Computed values

tungstenite (WS₂) [P6₃/mmc], sheet, 2 layers thick by HSE06@PBE → calculated Eg 1.97 eV [measured: WS2 (2H monolayer, P63/mmc): optical gap = 2.02 eV (monolayer, film, 80 K, photoluminescence)]
Li2MgPb [Fm-3m] by SCAN (remark: doubtful) → average DOS within approximately ±0.4 eV of the Fermi level 0.207 states/eV per atom
LaB₄C₂ [Amm2], chlorine-for-carbon substitution, 1 out of 8 by MACE-MPA-0 (machine-learned potential) → energy of substitution 2.54 eV
AgNiAl [I4mm] by r²SCAN → average DOS within approximately ±0.2 eV of the Fermi level 0.383 states/eV per atom, average band velocity magnitude at EF 7.389 10⁵ m/s
Ga2TeSe [P3m1], sheet, 4 layers by revPBE+D3(BJ) → hole conductivity effective mass (directional harmonic mean) 1.532 m_e
GaBP₂ [R3m], tin-for-gallium substitution, 1 out of 7 by r2SCAN+D3(BJ) (remark: doubtful) → energy of substitution 2.39 eV
Ba₂TiSnO₆ [Pmm2], nitrogen-for-oxygen substitution (site 5 of 5), 1 out of 24 by GGA-PBE → total magnetic moment per cell 1 μB
SnGe₃ [P3m1] by GGA-PBEsol → volume 25.7 Å³/atom
rosiaite-type PbSb₂O₆, neutral hydrogen interstitial, pure-element reservoirs, 27-atom supercell by GGA-PBE → formation enthalpy 0.94 eV
zinc-blende CdSe, neutral cadmium monovacancy, in the selenium-rich limit, using a cell of 32 atoms by PBE+D4 (remark: doubtful: it includes the strain energy of another functional's geometry) → formation enthalpy 2.22 eV
Cd2Hg8S8TeSe [Pm] by GGA-PBEsol → volume 26.5 Å³/atom
GaVC₂ [P3m1] by PET-OMAD-S (machine-learned potential) (remark: without LO-TO splitting) → highest optical phonon frequency at Γ 701 cm-1